Computed values

massicot (lead monoxide), isolated sheet, layer count 2
functional: PBE+D3(BJ)
mean NN distance: 2.251 Å
thickness t measured between outermost atomic centres: 8.644 Å
average layer-to-layer distance: 5.918 Å

hafnium dioxide (1 0 0) surface (space group Pca2_1), film thickness 7.8 Å
functional: HSE06@PBE
E_vac − E_CBM: 2.6 eV
measured: HfO2 (phase not stated): electron affinity 2.5 eV

GaIn2Sc3N6 (1 0 0) surface (space group C2/m), film thickness 14.5 Å
functional: DFT-PBE
vacuum work function: 4.1 eV

MnNbB2 (space group Amm2)
functional: DFT-PBE
lattice parameter a: 3.049 Å
b-axis lattice constant: 3.187 Å
c-axis length: 8.261 Å
ρ_calc: 7.010 g/cm³
mean NN distance: 2.048 Å
shortest interatomic distance d_min: 1.801 Å

Ti3NbLi4 (space group Im-3m)
functional: SevenNet-0 (machine-learned potential)
highest zone-center phonon frequency of the computed cell: 447.2 cm⁻¹

MoTaS2Se2 (space group P3m1)
functional: rev-vdW-DF2
average DOS within approximately ±0.4 eV of the Fermi level: 0.357 states/eV per atom

elemental silver, (0001) slab, approximately 14 Å thick, with Ti on the outermost Ag sites
functional: vdW-DF-C09
net magnetic moment μ: 0.3 μB per atom

gallia (space group Pbcn)
functional: DFT (LDA)
remark: doubtful: it includes the strain energy of another functional's geometry
E_f: -2.2 eV atom⁻¹
measured: Ga2O3 (C2/m): formation enthalpy -1089 kJ/mol, or -2.258 eV/atom (298 K, Kubaschewski thermochemical tables)

Pt4S2Se5Te (space group Cm)
functional: DFT-PBE
remark: doubtful: it includes the strain energy of another functional's geometry
E_f: -0.3 eV atom⁻¹

Ga3InSe2S2 (space group P3m1)
functional: PBE+D3(BJ)
lattice parameter a: 3.750 Å
c-axis length: 15.82 Å

delafossite RhCuO2, neutral copper vacancy defect (Vac_Cu), simulation box of 28 atoms
functional: DFT-PBE
total spin moment per cell: 1 μB
largest atomic spin magnetic moment: 0.106 μB

Al2NP (11-20) surface (space group P3m1), film thickness 6.9 Å
functional: HSE06+D3(BJ)
ionization potential: 5.8 eV

WTa2C3 (space group P2_1/m), neutral tungsten vacancy defect (Vac_W), simulation box of 24 atoms
functional: DFT-PBE
average DOS within approximately ±0.4 eV of the Fermi level: 0.290 states/eV per atom

Ni2PtCoSi4 (0 0 1) surface (space group P2_1/m), film thickness 7.7 Å
functional: r2SCAN+rVV10
remark: doubtful: it includes the strain energy of another functional's geometry
surface energy γ: 2.0 J/m²

romarchite (stannous oxide), neutral oxygen vacancy defect (Vac_O), simulation box of 32 atoms
functional: PBE+D3(BJ)
average DOS within approximately ±0.4 eV of the Fermi level: 0.056 states/eV per atom

Co4WTi (space group P-6m2)
functional: EAM (force field)
shear modulus (VRH average): 66.00 GPa
E_Hill: 177.4 GPa
c11: 292.9 GPa
c12: 142.2 GPa
c13: 134.8 GPa
c33: 296.6 GPa